Simulation summary

## B₃Ca₅FO₉ (space group #8)
PBEsol results
cell volume per atom: 12.5 Å³ per atom
lab value: volume = 12.59 Å³/atom (diffraction)

## TiSnPt2S8 (space group C2/m), +0.8% uniaxial strain along [001]
r²SCAN results
cell volume per atom: 21.2 Å³ per atom

## Br₃Cs (space group #166)
WC results
remark: doubtful: it relaxed to a cell whose proportions differ from the given one's by over 8%
cell volume per atom: 52.9 Å³ per atom

## MgTaPt2 (space group Fm-3m)
MACE-MPA-0 (machine-learned potential) results
cell volume per atom: 16.7 Å³ per atom

## GeMg₂O₆Zr (space group #146)
rigid-ion Morse (force field) results
cell volume per atom: 10.6 Å³ per atom

## Hg₃PbSSe₃ (space group #156), -1.5% biaxial strain in the (0001) plane
PBEsol results
cell volume per atom: 29.6 Å³ per atom

## Pt₃Se₆Te₂V (space group #156), +1% uniaxial strain along [11-20]
r²SCAN+D3(BJ) results
cell volume per atom: 21.8 Å³ per atom

## Ca4As2BrI (space group R-3m)
r²SCAN results
cell volume per atom: 29.8 Å³ per atom

## AlBi₂Ga (space group #25), +3% biaxial strain in the (001) plane
r²SCAN results
cell volume per atom: 33.1 Å³ per atom

## Cd7HgS7Se (space group R3m)
SevenNet-l3i5 (machine-learned potential) results
cell volume per atom: 26.8 Å³ per atom

## F₆SrV (space group #225)
MS-B86bl results
cell volume per atom: 20.2 Å³ per atom

## CuDyPb (space group #186)
HSE06 results
cell volume per atom: 22.6 Å³ per atom

## Mo3Rh4Ni (space group Cmm2)
r²SCAN results
cell volume per atom: 14.1 Å³ per atom

## AgCaCl₆ (space group #166)
SevenNet-0 (machine-learned potential) results
cell volume per atom: 29.4 Å³ per atom

## Cl₅CuFr₂ (space group #123), -0.75% biaxial strain in the (001) plane
PBEsol results
cell volume per atom: 32.2 Å³ per atom

## BiLa₃Sb₃Y (space group #38)
PET-OMat-S (machine-learned potential) results
cell volume per atom: 34.3 Å³ per atom

## Ga2AlP3 (space group F222)
PET-OMat-S (machine-learned potential) results
cell volume per atom: 16.6 Å³ per atom

## Cd₆S₂Se₃Te (space group #6), -0.8% uniaxial strain along [001]
PET-MAD-S 1.6 (machine-learned potential) results
cell volume per atom: 28.5 Å³ per atom

## wurtzite BeO
PET-MAD-S 1.6 (machine-learned potential) results
cell volume per atom: 6.8 Å³ per atom
lab value: volume = 6.90 Å³/atom (diffraction)

## rock-salt InP (space group #225), at 1 GPa
r²SCAN results
cell volume per atom: 20.5 Å³ per atom
lab value: InP (F-43m) at ambient pressure: volume = 25.41 Å³/atom (diffraction)

## BaO₅PbZr (space group #15), +1% biaxial strain in the (100) plane
MACE-MPA-0 (machine-learned potential) results
cell volume per atom: 17.7 Å³ per atom

## Rh4AuMg3 (space group I41/amd), at 5 GPa
PBEsol results
cell volume per atom: 14.3 Å³ per atom

## CdCl₂O₂Sn₂ (space group #12)
vdW-DF3-opt2 results
cell volume per atom: 21.1 Å³ per atom

## BeNaP (space group #194)
PBEsol results
cell volume per atom: 16.8 Å³ per atom